Computed values

## Al₄CuNiIr₂ (Cmmm, #65), +1.2% uniaxial strain along [010]
PET-OMat-S (machine-learned potential) results
volume: 13.3 A^3/atom

## CoMnB₂ (Pmn2₁, #31), -1.2% uniaxial strain along [001]
CHGNet 0.3.0 (machine-learned potential) results
volume: 8.0 A^3/atom

## Sn₃Hf₄Ge (P4̄3m, #215)
r2SCAN results
volume: 32.8 A^3/atom

## cubic TiSrO₃, started as Pmmm
rigid-ion Morse (force field) results
volume: 12.1 A^3/atom
lab value: volume = 11.91 Å³/atom (diffraction)